Simulation summary

YVO4 [I41/amd] by r2SCAN -> elastic constant C<sub>44</sub> 49.99 GPa, Γ-point frequency of the computational cell's topmost phonon branch 915.1 1/cm, Poisson's ratio ν<sub>H</sub> in the Hill approximation 0.332, polycrystalline longitudinal elastic wave velocity v<sub>l</sub> 7.078 km/s, speed of sound (shear waves, polycrystal) 3.551 km/s, θ<sub>D</sub>^el 500.0 K; vs experimental value: C44 = 48.3 GPa; YVO4 (I41/amd): Poisson's ratio = 0.33 (single crystal, Nd-doped)
rhombohedral K<sub>2</sub>Li<sub>2</sub>SrP<sub>2</sub> [R-3m, no. 166] by PBEsol -> elastic constant C<sub>44</sub> 1.44 GPa, Poisson's ratio ν<sub>H</sub> in the Hill approximation 0.186
In5As3Sb2 [R3m] by PET-MAD-S 1.6+D3(BJ) (machine-learned potential) -> elastic constant C<sub>44</sub> 20.00 GPa, Poisson's ratio ν<sub>H</sub> in the Hill approximation 0.312, empirically predicted hardness H<sub>V</sub> 3.345 GPa, polycrystalline longitudinal elastic wave velocity v<sub>l</sub> 3.774 km/s, speed of sound (shear waves, polycrystal) 1.974 km/s, θ<sub>D</sub>^el 210.6 K
trigonal Ta<sub>2</sub>VSiC<sub>4</sub> [P3m1, no. 156] by MACE-MPA-0 (machine-learned potential) -> elastic constant C<sub>44</sub> 41.33 GPa, Poisson's ratio ν<sub>H</sub> in the Hill approximation 0.371, polycrystalline longitudinal elastic wave velocity v<sub>l</sub> 5.703 km/s, speed of sound (shear waves, polycrystal) 2.579 km/s, θ<sub>D</sub>^el 372.8 K
InGa3Sb4 [P-4m2] by PET-MAD-S 1.6 (machine-learned potential) -> elastic constant C<sub>44</sub> 33.86 GPa, Poisson's ratio ν<sub>H</sub> in the Hill approximation 0.263, empirically predicted hardness H<sub>V</sub> 3.927 GPa, polycrystalline longitudinal elastic wave velocity v<sub>l</sub> 3.820 km/s, speed of sound (shear waves, polycrystal) 2.167 km/s, θ<sub>D</sub>^el 229.8 K
tetragonal ZnHg<sub>4</sub>Se<sub>5</sub> [I-4, no. 82] by PBEsol -> elastic constant C<sub>44</sub> 24.68 GPa, Poisson's ratio ν<sub>H</sub> in the Hill approximation 0.361, polycrystalline longitudinal elastic wave velocity v<sub>l</sub> 3.147 km/s, speed of sound (shear waves, polycrystal) 1.469 km/s, θ<sub>D</sub>^el 163.4 K
Zr2Si2TeSe [P4mm] by PET-MAD-S 1.6 (machine-learned potential) -> elastic constant C<sub>44</sub> 40.53 GPa, Poisson's ratio ν<sub>H</sub> in the Hill approximation 0.163, polycrystalline longitudinal elastic wave velocity v<sub>l</sub> 4.200 km/s, speed of sound (shear waves, polycrystal) 2.665 km/s, θ<sub>D</sub>^el 315.3 K
tetragonal Zr<sub>2</sub>InSn [P4/mmm, no. 123] by PET-OMAD-S (machine-learned potential) -> elastic constant C<sub>44</sub> 64.78 GPa, Poisson's ratio ν<sub>H</sub> in the Hill approximation 0.340, polycrystalline longitudinal elastic wave velocity v<sub>l</sub> 4.321 km/s, speed of sound (shear waves, polycrystal) 2.128 km/s, θ<sub>D</sub>^el 256.9 K
rhombohedral CsNaS [R-3m, no. 166] by PET-OMAD-S (machine-learned potential) -> elastic constant C<sub>44</sub> 11.12 GPa, Poisson's ratio ν<sub>H</sub> in the Hill approximation 0.273, polycrystalline longitudinal elastic wave velocity v<sub>l</sub> 2.642 km/s, speed of sound (shear waves, polycrystal) 1.475 km/s, θ<sub>D</sub>^el 151.9 K
Al [Fm-3m] by LDA -> elastic constant C<sub>44</sub> 39.77 GPa, Γ-point frequency of the computational cell's topmost phonon branch 324.4 1/cm; vs experimental value: C44 = 28.5 GPa (cubic, single crystal, 298 K)
Zr3RhPd2Al3 [P-62m] by SevenNet-0 (machine-learned potential) (remark: doubtful: it relaxed to a cell whose proportions differ from the given one's by over 8%) -> elastic constant C<sub>44</sub> 36.55 GPa, Poisson's ratio ν<sub>H</sub> in the Hill approximation 0.416, polycrystalline longitudinal elastic wave velocity v<sub>l</sub> 4.837 km/s, speed of sound (shear waves, polycrystal) 1.830 km/s, θ<sub>D</sub>^el 237.5 K
LaYSnSe [R3m] by PET-MAD-S 1.6 (machine-learned potential) -> elastic constant C<sub>44</sub> 47.68 GPa, Poisson's ratio ν<sub>H</sub> in the Hill approximation 0.309, polycrystalline longitudinal elastic wave velocity v<sub>l</sub> 3.931 km/s, speed of sound (shear waves, polycrystal) 2.068 km/s, θ<sub>D</sub>^el 222.4 K
MgCdZn2Te4 [R3m] by MACE-MPA-0 (machine-learned potential) -> elastic constant C<sub>44</sub> 13.02 GPa, Poisson's ratio ν<sub>H</sub> in the Hill approximation 0.325, polycrystalline longitudinal elastic wave velocity v<sub>l</sub> 3.490 km/s, speed of sound (shear waves, polycrystal) 1.778 km/s, θ<sub>D</sub>^el 185.4 K
tetragonal Ta<sub>3</sub>W<sub>2</sub>V [P4/mmm, no. 123] by SevenNet-l3i5 (machine-learned potential) -> elastic constant C<sub>44</sub> 46.42 GPa, Poisson's ratio ν<sub>H</sub> in the Hill approximation 0.400, polycrystalline longitudinal elastic wave velocity v<sub>l</sub> 4.339 km/s, speed of sound (shear waves, polycrystal) 1.769 km/s, θ<sub>D</sub>^el 233.8 K
tetragonal BaCu<sub>2</sub>P<sub>2</sub> [I4/mmm, no. 139] by MACE-MPA-0 (machine-learned potential) -> elastic constant C<sub>44</sub> 30.41 GPa, Poisson's ratio ν<sub>H</sub> in the Hill approximation 0.292, polycrystalline longitudinal elastic wave velocity v<sub>l</sub> 4.148 km/s, speed of sound (shear waves, polycrystal) 2.248 km/s, θ<sub>D</sub>^el 276.5 K
YGaSe2 [R-3m] by PET-OMat-S (machine-learned potential) -> elastic constant C<sub>44</sub> 27.00 GPa, Poisson's ratio ν<sub>H</sub> in the Hill approximation 0.236, polycrystalline longitudinal elastic wave velocity v<sub>l</sub> 3.783 km/s, speed of sound (shear waves, polycrystal) 2.224 km/s, θ<sub>D</sub>^el 245.0 K
rhombohedral Y<sub>2</sub>ZnFe<sub>3</sub> [R-3m, no. 166] by PET-OMat-S (machine-learned potential) -> elastic constant C<sub>44</sub> 24.66 GPa, Poisson's ratio ν<sub>H</sub> in the Hill approximation 0.301, polycrystalline longitudinal elastic wave velocity v<sub>l</sub> 4.172 km/s, speed of sound (shear waves, polycrystal) 2.227 km/s, θ<sub>D</sub>^el 291.7 K
NbNi2In [P4/mmm] by SevenNet-0 (machine-learned potential) -> elastic constant C<sub>44</sub> 36.01 GPa, Poisson's ratio ν<sub>H</sub> in the Hill approximation 0.422
K3WO3F3 [R3] by CHGNet 0.3.0 (machine-learned potential) -> elastic constant C<sub>44</sub> 13.87 GPa, Poisson's ratio ν<sub>H</sub> in the Hill approximation 0.310, polycrystalline longitudinal elastic wave velocity v<sub>l</sub> 3.219 km/s, speed of sound (shear waves, polycrystal) 1.689 km/s, θ<sub>D</sub>^el 213.9 K
cubic LiTaOsSn [F-43m, no. 216] by PBEsol -> elastic constant C<sub>44</sub> 115.7 GPa, Poisson's ratio ν<sub>H</sub> in the Hill approximation 0.301, polycrystalline longitudinal elastic wave velocity v<sub>l</sub> 4.817 km/s, speed of sound (shear waves, polycrystal) 2.568 km/s, θ<sub>D</sub>^el 342.1 K
CuAu-type copper indium telluride by PET-OMAD-S (machine-learned potential) -> elastic constant C<sub>44</sub> 25.38 GPa, Poisson's ratio ν<sub>H</sub> in the Hill approximation 0.339, polycrystalline longitudinal elastic wave velocity v<sub>l</sub> 3.443 km/s, speed of sound (shear waves, polycrystal) 1.698 km/s, θ<sub>D</sub>^el 183.2 K; vs experimental value: CuInTe2 (I-42d): longitudinal speed of sound = 3.516 km/s (polycrystal, 295 K, ultrasonic pulse-echo), transverse speed of sound = 1.85 km/s (at room temperature, by ultrasonic pulse-echo, on a polycrystal), Debye temperature = 195 K (calorimetric, specific heat); CuInTe2 (I-42d): Poisson's ratio = 0.313
trigonal Ca<sub>2</sub>MnI<sub>6</sub> [P-31m, no. 162] by rVV10 -> elastic constant C<sub>44</sub> 5.88 GPa, max. atomic spin moment m<sub>s</sub> 4.539 μB, Poisson's ratio ν<sub>H</sub> in the Hill approximation 0.289
tetragonal VGeAs [I4mm, no. 107] by PET-OMat-S (machine-learned potential) -> elastic constant C<sub>44</sub> 101.2 GPa, Poisson's ratio ν<sub>H</sub> in the Hill approximation 0.178, polycrystalline longitudinal elastic wave velocity v<sub>l</sub> 5.882 km/s, speed of sound (shear waves, polycrystal) 3.682 km/s, θ<sub>D</sub>^el 489.1 K
CuIn3P2S2 [P-4m2] by SevenNet-l3i5 (machine-learned potential) -> elastic constant C<sub>44</sub> 35.21 GPa, Poisson's ratio ν<sub>H</sub> in the Hill approximation 0.301, polycrystalline longitudinal elastic wave velocity v<sub>l</sub> 4.743 km/s, speed of sound (shear waves, polycrystal) 2.528 km/s, θ<sub>D</sub>^el 291.4 K
tetragonal Cu<sub>4</sub>ZnGe<sub>2</sub> [P4/mmm, no. 123] by PET-OMat-S (machine-learned potential) -> elastic constant C<sub>44</sub> 41.61 GPa, Poisson's ratio ν<sub>H</sub> in the Hill approximation 0.369, polycrystalline longitudinal elastic wave velocity v<sub>l</sub> 4.224 km/s, speed of sound (shear waves, polycrystal) 1.923 km/s, θ<sub>D</sub>^el 265.3 K
YGaO2Te [P4mm] by HSE06 -> elastic constant C<sub>44</sub> 31.89 GPa, Poisson's ratio ν<sub>H</sub> in the Hill approximation 0.287, polycrystalline longitudinal elastic wave velocity v<sub>l</sub> 5.306 km/s, speed of sound (shear waves, polycrystal) 2.902 km/s, θ<sub>D</sub>^el 367.4 K
Mo2GaC [R3m] by PET-OMat-S (machine-learned potential) -> elastic constant C<sub>44</sub> 117.7 GPa, Poisson's ratio ν<sub>H</sub> in the Hill approximation 0.283, polycrystalline longitudinal elastic wave velocity v<sub>l</sub> 6.009 km/s, speed of sound (shear waves, polycrystal) 3.304 km/s, θ<sub>D</sub>^el 461.9 K
hexagonal LaIrAl [P-62m, no. 189] by SevenNet-0 (machine-learned potential) -> elastic constant C<sub>44</sub> 23.28 GPa, Poisson's ratio ν<sub>H</sub> in the Hill approximation 0.409, polycrystalline longitudinal elastic wave velocity v<sub>l</sub> 3.799 km/s, speed of sound (shear waves, polycrystal) 1.493 km/s, θ<sub>D</sub>^el 182.2 K
Ga5Sc3N8 [P3m1] by PET-OMAD-S (machine-learned potential) -> elastic constant C<sub>44</sub> 51.82 GPa, Poisson's ratio ν<sub>H</sub> in the Hill approximation 0.318, polycrystalline longitudinal elastic wave velocity v<sub>l</sub> 7.059 km/s, speed of sound (shear waves, polycrystal) 3.644 km/s, θ<sub>D</sub>^el 524.6 K
cubic RhPtSi [F-43m, no. 216] by r2SCAN -> elastic constant C<sub>44</sub> 55.66 GPa, Poisson's ratio ν<sub>H</sub> in the Hill approximation 0.338, polycrystalline longitudinal elastic wave velocity v<sub>l</sub> 5.332 km/s, speed of sound (shear waves, polycrystal) 2.640 km/s, θ<sub>D</sub>^el 359.2 K
tetragonal SrGaInS<sub>4</sub> [P4/nbm, no. 125] by MACE-MPA-0 (machine-learned potential) -> elastic constant C<sub>44</sub> 15.57 GPa, Poisson's ratio ν<sub>H</sub> in the Hill approximation 0.269, polycrystalline longitudinal elastic wave velocity v<sub>l</sub> 3.953 km/s, speed of sound (shear waves, polycrystal) 2.223 km/s, θ<sub>D</sub>^el 249.6 K
rhombohedral In<sub>5</sub>N<sub>2</sub>P<sub>3</sub> [R3m, no. 160] by PET-MAD-S 1.6+D3(BJ) (machine-learned potential) -> elastic constant C<sub>44</sub> 30.41 GPa, Poisson's ratio ν<sub>H</sub> in the Hill approximation 0.317, empirically predicted hardness H<sub>V</sub> 5.473 GPa, polycrystalline longitudinal elastic wave velocity v<sub>l</sub> 4.963 km/s, speed of sound (shear waves, polycrystal) 2.571 km/s, θ<sub>D</sub>^el 310.3 K